Calculated properties

Within r2SCAN+rVV10, rhombohedral perovskite BiAlO₃ is found to have a mean atomic volume of 11.0 Å^3/atom.

Within GGA-PBEsol, B-type Sc₂O₃ (C2/m) is found to have a mean atomic volume of 10.9 Å^3/atom. When Sc2O3 (Ia-3) is measured, the volume is 11.89 Å³/atom (296 K, diffraction).

ordered Sn₀.₅Ge₀.₂₅Si₀.₂₅ (R-3m) (under biaxial strain of +2.4% in the (11-20) plane) was studied in PET-OMat-S (machine-learned potential), where its mean atomic volume equals 29.9 Å^3/atom.

ZnWO₄ (P2/c) was studied in r²SCAN, where its mean atomic volume equals 11.0 Å^3/atom. In the lab, it shows a volume of 11.03 Å³/atom (diffraction).

Within BEEF-vdW, Rh₃NiGa₂ (P-3m1) is found to have a mean atomic volume of 13.7 Å^3/atom.

BaHgSb₂ (P4/nmm) was studied in GGA-PBEsol, where its mean atomic volume equals 30.4 Å^3/atom.

AgGa₆Sn (Amm2) was studied in GGA-PBEsol, where its mean atomic volume equals 18.7 Å^3/atom.

NbW₂Ge₂Si₄ (Fmm2) was studied in HSE, where its mean atomic volume equals 14.2 Å^3/atom.

Within HSE, CaLa₂TiO₆ (R-3) is found to have a mean atomic volume of 13.6 Å^3/atom.

HfTi₂V₂N₅ (R3m) was studied in r²SCAN, where its mean atomic volume equals 9.6 Å^3/atom.

Within rVV10, CSe₂ (Pnma) is found to have a mean atomic volume of 28.1 Å^3/atom.

Within MACE-MPA-0 (machine-learned potential), YCO (C2/m) is found to have a mean atomic volume of 14.6 Å^3/atom.

BaSrScTiO₆ (F-43m) was studied in SevenNet-l3i5 (machine-learned potential), where its mean atomic volume equals 13.6 Å^3/atom.

Within r2SCAN+rVV10, GeI3F (Pnma) (at 4.5 GPa) is found to have a mean atomic volume of 29.3 Å^3/atom.

PdRh3Ni4As2P2 (Fmm2) was studied in GGA-PBEsol, where its mean atomic volume equals 12.5 Å^3/atom.

Within GGA-PBEsol, Ga₇NP₃As₃ (R3m) is found to have a mean atomic volume of 19.9 Å^3/atom.

YScNb₃C₄ (Cm) (under biaxial strain of +2.4% in the (001) plane) was studied in PET-OMAD-S (machine-learned potential), where its mean atomic volume equals 13.7 Å^3/atom.

Within GAM, HgZn₄SSe₄ (I-4m2) is found to have a mean atomic volume of 25.4 Å^3/atom.

Within MACE-MPA-0 (machine-learned potential), HgScAu (Cmcm) is found to have a mean atomic volume of 20.5 Å^3/atom.

ZrW₂VC₄ (C2/m) was studied in r²SCAN, where its mean atomic volume equals 10.7 Å^3/atom.

Within r2SCAN+rVV10, Zr3MnAl3Si2 (P-62m) is found to have a mean atomic volume of 16.5 Å^3/atom.

Within r²SCAN, Ru4Rh2NiAl7 (C2/m) (at 3 GPa) is found to have a mean atomic volume of 12.8 Å^3/atom.

AuAlSiSe4 (I-4) was studied in SevenNet-0 (machine-learned potential), where its mean atomic volume equals 24.9 Å^3/atom.

Within GGA-PBEsol, SrAu₄Bi₄ (I4/m) is found to have a mean atomic volume of 26.5 Å^3/atom.

Within r²SCAN, Ca₂SiSe₄ (Cmmm) is found to have a mean atomic volume of 27.2 Å^3/atom.

Within AM05, Hf₆N₆TeS₂ (P-31m) is found to have a mean atomic volume of 14.7 Å^3/atom.

Within HSE, ordered Mo₂Si₀.₅Ge₀.₅ (Pmc2₁) is found to have a mean atomic volume of 14.8 Å^3/atom.

Within r²SCAN, Ta₃WTi₂C₆ (P-3m1) (uniaxial [11-20] strain of +0.5%) is found to have a mean atomic volume of 10.7 Å^3/atom.

Within PET-OMat-S (machine-learned potential), WIrNi₂ (I4/mmm) is found to have a mean atomic volume of 13.0 Å^3/atom.

Within MACE-MPA-0 (machine-learned potential), Ba2CaSeO6 (Fm-3m) is found to have a mean atomic volume of 14.4 Å^3/atom.

Within GGA-PBEsol, B27 FeB is found to have a mean atomic volume of 7.7 Å^3/atom. As measured, it has a volume of 8.23 Å³/atom (300 K, diffraction).

Within r²SCAN, chalcostibite CuSbS2 (Pnma) (-1.2% uniaxial strain along [010]) is found to have a mean atomic volume of 20.8 Å^3/atom. As measured, unstrained CuSbS2 (Pnma) has a volume of 20.70 Å³/atom (diffraction).